DFT results

| compound | space group | case | expt. | theory | computed direct band gap [eV] |
|---|---|---|---|---|---|
| Mg3BN3 | P4/mmm | (110) surface, 10.9 Å film | - | HSE06 | 1.883 |
| monoclinic Sr3In2As4 | C2/m | - | - | HSE06 | 0.978 |
| rhombohedral LaOH | R-3m | (11-20) surface plane, 4.0 Å thick layer | - | PBEsol | 3.333 |
| monoclinic KHgSe | C2/m | (001) surface plane, 21.7 Å thick layer | - | HSE06@PBE | 1.479 |
| tetragonal CaPdBN | P4/nmm | (100) surface plane, 9.3 Å thick layer | - | HSE06 | 0.455 |
| monoclinic CdSbO2Cl | P21/m | - | - | PBEsol | 2.647 |
| trigonal CsK2At3 | P-3m1 | (10-10) surface plane, 18.1 Å thick layer | - | HSE06 | 3.011 |
| Y2CN2O2 | P-3m1 | (11-20) surface, 3.7 Å film | - | HSE12 | 4.965 |
| CsHgBrI2 | P21/m | (010) surface, 10.1 Å film | - | PBEsol | 2.131 |
| rhombohedral germanium phosphide | R-3m | 2D sheet, 1L | bulk GeP (C2/m): band gap 0.9 eV | HISS | 3.314 |
| Ga5P2AsSb2 | Imm2 | (010) surface, 8.1 Å film | - | HISS | 1.422 |
| monoclinic Al2Te5 | C2/m | 2D sheet, number of layers: 2 | - | vdW-DF-C09 | 1.278 |
| BaMgAsF | - | film, in (100) orientation,, roughly 11 angstroms thick, using the ordered phase's crystallographic axes, outermost arsenic atoms replaced by antimony | - | HSE06 | 1.262 |
| tetragonal Na2HgSe2 | I4/mmm | (110) surface plane, 9.0 Å thick layer | - | HSE06 | 2.475 |
| Ba3MgGe2 | Ibam | - | - | r²SCAN+D3(BJ) | 0.232 |
| orthorhombic Ba2Pb | Pnma | - | - | N12-SX | 0.245 |
| monoclinic K3Sb2 | C2/c | (110) surface plane, 6.4 Å thick layer | - | r²SCAN+rVV10 | 0.282 |
| orthorhombic In2Ga3As3Sb2 | Imm2 | (100) surface plane, 6.3 Å thick layer | - | HSE06 | 0.957 |
| monoclinic Cs2SrZn2S4 | C2/m | - | - | EV93 | 2.974 |
| monoclinic ordered In0.5Ga0.5S | P21/m | (010) surface plane, 5.5 Å thick layer | - | HSE06 | 2.345 |
| Li2HfBr6 | P-31m | sheet, 2 layers | - | LDA | 3.279 |
| monoclinic Sr2Sc2O5 | C2/m | - | - | BLYP | 3.984 |
| low-cristobalite aluminum phosphate | - | (110) surface plane, 5.1 Å thick layer | - | HSE06@PBE | 7.724 |
| tetragonal cadmium fluoride | P42/mnm | (110) surface plane, 14.5 Å thick layer | bulk CdF2 (Fm-3m): smallest direct gap 8.7 eV | BEEF-vdW | 2.744 |